Computed values

PET-OMAD-S (machine-learned potential) predicts that Ti<sub>2</sub>Re in P-3m1 has a cell volume per atom of 15.1 Å³/atom.

PET-OMAD-S (machine-learned potential) predicts that TiWCN in Pmn21 has a cell volume per atom of 9.9 Å³/atom.

DFT-r2SCAN predicts that In<sub>3</sub>Al<sub>4</sub>P<sub>4</sub>Bi<sub>3</sub> in R3m has a cell volume per atom of 27.7 Å³/atom.

DFT-HSE06 predicts that ZrTiAs in I4/mmm has a cell volume per atom of 17.5 Å³/atom.

HSEsol predicts that TiNiGe in P-62m has a cell volume per atom of 13.3 Å³/atom.

HISS gives Ca<sub>2</sub>Au<sub>4</sub>ZnGaIn<sub>2</sub> in C222 a cell volume per atom of 22.2 Å³/atom.

r2SCAN+rVV10 gives NbCrCo in Imma (at 12 GPa) a cell volume per atom of 12.4 Å³/atom.

DFT-PBEsol gives Pb<sub>3</sub>SnSe<sub>2</sub>Te<sub>2</sub> in R3m a cell volume per atom of 30.2 Å³/atom.

r2SCAN+SOC gives SnCd<sub>4</sub>Se<sub>5</sub> in I-4 a cell volume per atom of 30.5 Å³/atom.

DFT-HSE06 gives niobium arsenide in I4<sub>1</sub>md a cell volume per atom of 17.2 Å³/atom. When it is measured, the volume is 17.39 Å³/atom (diffraction).

DFT-HSE06 predicts that BaSrCoPdN in Imma has a cell volume per atom of 21.5 Å³/atom.

DFT-PBEsol gives GaAl<sub>2</sub>As<sub>3</sub> in P3m1 a cell volume per atom of 22.8 Å³/atom.

DFT-PBEsol gives Hg₃SSeTe in Imm2 a cell volume per atom of 29.4 Å³/atom.

DFT-r2SCAN gives stannite-type Cu<sub>2</sub>HgSiTe<sub>4</sub> a cell volume per atom of 28.0 Å³/atom.

DFT-r2SCAN gives Au<sub>2</sub>AgZn in P4mm a cell volume per atom of 16.5 Å³/atom.

PET-OMat-S (machine-learned potential) predicts that IrRu<sub>2</sub> in I4/mmm has a cell volume per atom of 14.0 Å³/atom.